Computed values

When CaCdO$_{2}$ (R$\bar{3}$m) is calculated with HSE06 (remark: doubtful: it includes the strain energy of another functional's geometry), the ΔE$_{f}$ is -2.06 eV/atom. When Co$_{2}$Pt$_{2}$IrAl (P4mm) is calculated with HSE06, the average volume per atom is 13.9 A^3/atom. When ZnInF$_{6}$ (R$\bar{3}$) (strained +3.6% in shear between [0001] and [1$\bar{1}$00]) is calculated with r2SCAN, the min. optical phonon freq. at Γ (imag. as negative) is 110.2 cm^-1. We ran MS2 on MoTi (Pm$\bar{3}$m) and found that its average volume per atom is 15.6 A^3/atom. We ran r2SCAN on InAlTe$_{3}$ (R3c) and found that its density is 5.864 g/cc, its mean nearest-neighbour distance is 2.806 Å, its a-axis lattice constant is 7.257 Å, its cell length c is 19.54 Å and its average of the 4 shortest interatomic distances from the Te site is 2.905 Å. We ran PET-OMAD-S (machine-learned potential) on Hg4ZnS5 (I-4m2) (+0.5% uniaxial strain along [100]) and found that its min. optical phonon freq. at Γ (imag. as negative) is 14.88 cm^-1. We ran HSE06 on NbRhCo$_{4}$ (F$\bar{4}$3m) (remark: doubtful) and found that its ΔE$_{f}$ is -0.22 eV/atom. We ran rVV10 on Y$_{4}$AsP$_{2}$Se (P2/m) ((001) biaxial strain, ε = +1.5%) and found that its average DOS within approximately ±0.2 eV of the Fermi level is 0.233 states/eV per atom, its strain energy is 4.899 meV per atom and its ⟨σ$_{∥}$⟩ (tension positive) is 2.164 GPa. We ran QSGW on CsGeH3 (R3m) and found that its calculated band gap is 3.54 eV. We ran HSE06 on HfNi2Si2 (I4/mmm) (-1% uniaxial strain along [001]) and found that its calculated band gap is 0.00 eV. We ran PET-OMat-S+D3(BJ) (machine-learned potential) on arsenic sulfoiodide (P3m1) and found that its average volume per atom is 26.3 A^3/atom. When ZrHfAlC (P-3m1) is calculated with r2SCAN, the average volume per atom is 17.0 A^3/atom. We ran PET-OMat-S (machine-learned potential) on MgAg$_{2}$SnS$_{4}$ (P$\bar{4}$2m) ((001) biaxial strain, ε = -3%) and found that its strain energy is 7.177 meV per atom and its ⟨σ$_{∥}$⟩ (tension positive) is -1.609 GPa. We ran HSE06 on silver monobromide (P4$_{2}$/mnm) and found that its calculated minimum vertical band gap is 2.388 eV. Experiment gives AgBr (phase not stated) a smallest direct gap of 4.44 eV (4.2 K, exciton peak plus binding energy, optical absorption). When Sc$_{6}$Sn$_{2}$SiTe$_{3}$ (C2/m) is calculated with PET-OMAD-S (machine-learned potential), the min. optical phonon freq. at Γ (imag. as negative) is 65.76 cm^-1. We ran PBEsol on CsScS$_{2}$ (R3m) and found that its average volume per atom is 24.9 A^3/atom. When CaTl2Cl4 (C2/m) is calculated with r2SCAN, the effective mass of electrons is 0.59 m_0. We ran r2SCAN on LaRhAs (I4$_{1}$md) ((001) biaxial strain, ε = -0.75%) (remark: without LO-TO splitting) and found that its maximum zone-center phonon frequency (no LO-TO splitting) is 243 cm^-1. When LaInSi$_{2}$ (P$\bar{3}$m1) ((11$\bar{2}$0) biaxial strain, ε = -3%) is calculated with PET-OMAD-S (machine-learned potential), the min. optical phonon freq. at Γ (imag. as negative) is 56.25 cm^-1. When Mn$_{3}$PtAs (P$\bar{4}$m2) is calculated with rev-vdW-DF2 (remark: doubtful: it includes the strain energy of another functional's geometry), the ΔE$_{f}$ is 0.27 eV/atom. When Ru$_{3}$GeSi$_{2}$ (P4/mmm) is calculated with PET-MAD-S 1.6 (machine-learned potential), the single-crystal elastic constant C44 is 102.0 GPa, the Voigt-Reuss-Hill Poisson ratio ν$_{VRH}$ is 0.265, the polycrystalline longitudinal sound velocity is 6.384 km/s, the isotropic aggregate V$_{S}$ is 3.609 km/s and the θ$_{D}$ from elastic constants is 510.8 K. We ran PBEsol on MoNbV4 (F-43m) and found that its min. optical phonon freq. at Γ (imag. as negative) is 192.2 cm^-1, its e-ph coupling constant is 0.182 and its mean free path of electrons at room temperature is 11.28 nm. We ran r2SCAN on lithium scandium oxide (I4$_{1}$/amd) and found that its calculated band gap is 4.51 eV. When FeSi-type RuGe (under uniaxial strain of +1% in the [110] direction) is calculated with r2SCAN, the min. optical phonon freq. at Γ (imag. as negative) is 118.7 cm^-1. We ran r2SCAN on Ti$_{2}$SiGeO$_{8}$ (I$\bar{4}$m2) (at the lattice parameters of Hf$_{2}$SiGeO$_{8}$) (remark: without LO-TO splitting) and found that its maximum zone-center phonon frequency (no LO-TO splitting) is 890 cm^-1. We ran PBEsol on rock-salt ScSe (Fm-3m) (remark: without LO-TO splitting) and found that its maximum zone-center phonon frequency (no LO-TO splitting) is 246 cm^-1. When HfNiSi$_{4}$ (C2/m) is calculated with PBEsol, the average volume per atom is 15.2 A^3/atom. When LiNaGeF6 (P312) is calculated with HSE06, the calculated minimum vertical band gap is 8.947 eV. When Pt4Zn (I4/m) is calculated with r2SCAN, the density is 18.77 g/cc, the mean nearest-neighbour distance is 2.716 Å, the a-axis lattice constant is 6.162 Å, the cell length c is 3.940 Å and the average of the 12 shortest interatomic distances from the Zn site is 2.761 Å. When barium aluminum niobate (Fm$\bar{3}$m) (under uniaxial strain of +1.2% in the [111] direction) is calculated with r2SCAN, the average volume per atom is 12.8 A^3/atom. When BaAu (P6$_{3}$/mmc) is calculated with LDA, the average volume per atom is 37.3 A^3/atom. In the lab, BaAu (Pnma) shows a volume of 32.83 Å³/atom (diffraction). When LiCd$_{2}$InS$_{4}$ (I$\bar{4}$2m) is calculated with SevenNet-0 (machine-learned potential), the min. optical phonon freq. at Γ (imag. as negative) is 64.54 cm^-1.